First-principles data

When Ni₂Ge in Pnma, no. 62 is calculated with r2SCAN meta-GGA (remark: metallic, and in good metals electrons carry most of the heat), the Wiedemann–Franz estimate of κe at T = 300 K is 33 W m-1 K-1, the bulk-to-shear modulus ratio is 3.84, the longitudinal acoustic velocity is 5.23 km/s, the sound velocity vT (shear mode) is 2.30 km/s, the Debye sound velocity vD is 2.60 km/s, the Debye temperature is 342 K and the minimum lattice thermal conductivity κ_min is 1.1 W m-1 K-1.
When anti-post-perovskite V₃PN is calculated with r2SCAN meta-GGA (remark: metallic, and in good metals electrons carry most of the heat), the κe at 300 K (Wiedemann–Franz, PBEsol) is 10 W m-1 K-1, the bulk-to-shear modulus ratio is 2.06, the longitudinal acoustic velocity is 8.27 km/s, the sound velocity vT (shear mode) is 4.49 km/s, the Debye sound velocity vD is 5.01 km/s, the Debye temperature is 671 K and the minimum lattice thermal conductivity κ_min is 1.9 W m-1 K-1. In experiments on V3PN (Cmcm), the Debye temperature is 489 K (polycrystal, calorimetric, T^3 term of low-temperature heat capacity).